HSE06 run on velikite (Cu₂HgSnS₄) finished: calculated energy gap = 0.81 eV; vs expt.: band gap 0.83 eV (powder, UV/Vis/NIR diffuse reflectance)